r2SCAN predicts that N substituting for O (site 1 of 4) in HfW2TiO8 (Imm2) (3.12% N) has a lattice constant a of 6.749 Å, a lattice parameter b of 6.771 Å, a c-axis lattice parameter of 5.981 Å, a mean dopant–neighbour distance over the 3 closest atoms of 2.012 Å and an atomic volume change ΔΩ/Ω$_0$ of 0.089 %.
r2SCAN gives IrMo$_3$Ta$_4$ (Pmmm) a lattice constant a of 3.226 Å, a lattice parameter b of 4.527 Å, a c-axis lattice parameter of 9.028 Å, a ρ$_{calc}$ of 15.16 g/cm3, an average nearest-neighbour interatomic distance of 2.756 Å and an average bond length from Mo to its 8 closest atoms of 2.775 Å.
r2SCAN gives Al$_2$Cu$_4$Ni (Cm) a lattice constant a of 8.384 Å, a lattice parameter b of 3.585 Å, a c-axis lattice parameter of 5.627 Å, a ρ$_{calc}$ of 7.238 g/cm3, an average nearest-neighbour interatomic distance of 2.484 Å and a cell angle beta (conventional cell) of 95.56 deg.
r2SCAN gives a beryllium-for-aluminum substitution ($\mathrm{Be_{Al}}$) (site 3 of 3) in Al$_6$As$_5$Sb (P$\bar{4}$m2) (on 1 of 12 sublattice sites) a lattice constant a of 4.006 Å, a c-axis lattice parameter of 17.46 Å, a mean dopant–neighbour distance over the 4 closest atoms of 2.381 Å and an atomic volume change ΔΩ/Ω$_0$ of -2.314 %.
r2SCAN gives GaGe$_2$Y$_2$ (C2/m) a lattice constant a of 7.373 Å, a lattice parameter b of 8.590 Å, a c-axis lattice parameter of 4.067 Å, a ρ$_{calc}$ of 6.067 g/cm3, an average nearest-neighbour interatomic distance of 2.774 Å and an average bond length from Ge to its 9 closest atoms of 2.912 Å.
r2SCAN gives Sr2GeN2 (Cmce) a lattice constant a of 5.430 Å, a lattice parameter b of 11.37 Å, a c-axis lattice parameter of 12.19 Å, a ρ$_{calc}$ of 4.872 g/cm3, an average nearest-neighbour interatomic distance of 2.141 Å and a smallest interatomic separation of 1.850 Å. Measurements on it find a = 5.441, b = 11.377, c = 12.229 Å (single crystal, 173 K, single-crystal X-ray diffraction, on the paper's own axes).
PBEsol gives a (110) film of RhPt4 (about 9 Å thick ({210} on the underlying cubic axes)) a lattice constant a of 3.887 Å, a lattice parameter b of 8.700 Å, an average nearest-neighbour interatomic distance of 2.654 Å and a thickness d from the bottommost to the topmost atom of 7.463 Å.
HSE06 gives Ba$_2$Bi$_2$Mg (Ibam) a lattice constant a of 7.557 Å, a lattice parameter b of 14.59 Å, a c-axis lattice parameter of 7.191 Å, a ρ$_{calc}$ of 6.004 g/cm3, an average nearest-neighbour interatomic distance of 3.198 Å and a smallest interatomic separation of 2.945 Å.
PBEsol gives Ge$_3$Sn$_2$ (C2/m) a lattice constant a of 7.369 Å, a lattice parameter b of 4.263 Å and a c-axis lattice parameter of 17.69 Å.
r²SCAN+D3(BJ) predicts that a scandium-for-gallium substitution ($\mathrm{Sc_{Ga}}$) (site 2 of 2) in γ-GaSe (on 1 of 14 sublattice sites) has a lattice constant a of 3.791 Å, a c-axis lattice parameter of 23.96 Å, a mean dopant–neighbour distance over the 4 closest atoms of 2.606 Å and an atomic volume change ΔΩ/Ω$_0$ of 1.290 %.
r2SCAN gives a titanium-for-zirconium substitution ($\mathrm{Ti_{Zr}}$) in NZnZr$_2$ (R$\bar{3}$m) (on 1 of 14 sublattice sites) a lattice constant a of 3.261 Å, a c-axis lattice parameter of 20.59 Å, a mean dopant–neighbour distance over the 3 closest atoms of 2.082 Å and an atomic volume change ΔΩ/Ω$_0$ of -1.729 %.
r2SCAN predicts that Cd$_5$S$_2$Se$_3$ (Cm) has a lattice constant a of 7.384 Å, a lattice parameter b of 4.263 Å and a c-axis lattice parameter of 17.59 Å.
r2SCAN gives Si substituting for Ti in B2 TiRu (Pm-3m) (1 in 16) a lattice constant a of 3.057 Å, a mean dopant–neighbour distance over the 8 closest atoms of 2.627 Å and an atomic volume change ΔΩ/Ω$_0$ of -0.958 %.
HSE06 predicts that Mg$_3$NiO$_4$ (Cmmm) has a lattice constant a of 5.920 Å, a lattice parameter b of 8.380 Å, a c-axis lattice parameter of 2.970 Å, a ρ$_{calc}$ of 4.409 g/cm3, an average nearest-neighbour interatomic distance of 2.090 Å and an average bond length from Mg to its 6 closest atoms of 2.093 Å.
PBEsol predicts that Ga substituting for Co (site 1 of 2) in Co4PtNi15 (P4/mmm) (12.5% Ga) has a lattice constant a of 3.505 Å, a c-axis lattice parameter of 17.45 Å, a mean dopant–neighbour distance over the 12 closest atoms of 2.482 Å and an atomic volume change ΔΩ/Ω$_0$ of 0.503 %.
r2SCAN predicts that a palladium-for-copper substitution ($\mathrm{Pd_{Cu}}$) in Cu$_2$Sc$_3$Zn (P4/mmm) (25% Pd substitution) has a lattice constant a of 3.288 Å, a c-axis lattice parameter of 9.825 Å, a mean dopant–neighbour distance over the 8 closest atoms of 2.837 Å and an atomic volume change ΔΩ/Ω$_0$ of 0.906 %.
r2SCAN predicts that AlMgRh$_2$ (Fm$\bar{3}$m) has a lattice constant a of 6.042 Å.
r2SCAN gives GePd$_2$ (P31m) a lattice constant a of 6.697 Å and a c-axis lattice parameter of 3.483 Å.
r²SCAN+rVV10 gives a ruthenium-for-bismuth substitution ($\mathrm{Ru_{Bi}}$) (site 2 of 2) in Bi$_2$O$_4$Sr (C2/m) (on 1 of 8 sublattice sites) a lattice constant a of 18.91 Å, a lattice parameter b of 4.285 Å, a c-axis lattice parameter of 5.939 Å, a mean dopant–neighbour distance over the 4 closest atoms of 1.954 Å and an atomic volume change ΔΩ/Ω$_0$ of -3.305 %.
r2SCAN predicts that a gallium-for-indium substitution ($\mathrm{Ga_{In}}$) in In$_3$Ru$_2$Sc$_3$ (P$\bar{6}$2m) (on 1 of 9 sublattice sites) has a lattice constant a of 7.408 Å, a c-axis lattice parameter of 3.280 Å, a mean dopant–neighbour distance over the 12 closest atoms of 3.049 Å and an atomic volume change ΔΩ/Ω$_0$ of -1.066 %.
PBEsol predicts that CrHO$_2$ (Pc) has a lattice constant a of 2.871 Å, a lattice parameter b of 4.326 Å and a c-axis lattice parameter of 5.640 Å.
r2SCAN predicts that E-phase NiSiTi has a lattice constant a of 6.127 Å, a lattice parameter b of 3.642 Å and a c-axis lattice parameter of 6.967 Å. Measurements on it find a = 6.148, b = 3.67, c = 7.017 Å (diffraction, on the paper's own axes).
r²SCAN+D3(BJ) predicts that a beryllium-for-nickel substitution ($\mathrm{Be_{Ni}}$) in O1-NiO$_2$ (P$\bar{3}$m1) (on 1 of 9 sublattice sites) has a lattice constant a of 2.768 Å, a mean dopant–neighbour distance over the 6 closest atoms of 1.813 Å and an atomic volume change ΔΩ/Ω$_0$ of -4.176 %.
HSE06 gives a manganese-for-gold substitution ($\mathrm{Mn_{Au}}$) in AuBiRb$_2$ (Cmcm) (on 1 of 8 sublattice sites) a lattice constant a of 11.26 Å, a lattice parameter b of 8.228 Å, a c-axis lattice parameter of 6.983 Å, a mean dopant–neighbour distance over the 2 closest atoms of 2.741 Å and an atomic volume change ΔΩ/Ω$_0$ of -0.057 %.